At the GGA-PBEsol level, α-Ti (P63/mmc) (remark: without LO-TO splitting) shows a highest zone-center phonon of 196 cm⁻¹.
According to GGA-PBE, AsBInSb (P3m1, #156) (remark: without LO-TO splitting) has a highest zone-center phonon of 563 cm⁻¹.
Experiment gives unstrained AlSb (F-43m) a highest zone-centre phonon of 319 cm⁻¹ (infrared reststrahlen reflectivity). According to GGA-PBEsol, wurtzite AlSb ((11-20)-plane biaxial strain: -1%) (remark: without LO-TO splitting) has a highest zone-center phonon of 325 cm⁻¹.
At the PET-MAD-S 1.6 (machine-learned potential) level, TaMoN2 (Pmm2) (remark: without LO-TO splitting) shows a highest zone-center phonon of 557 cm⁻¹.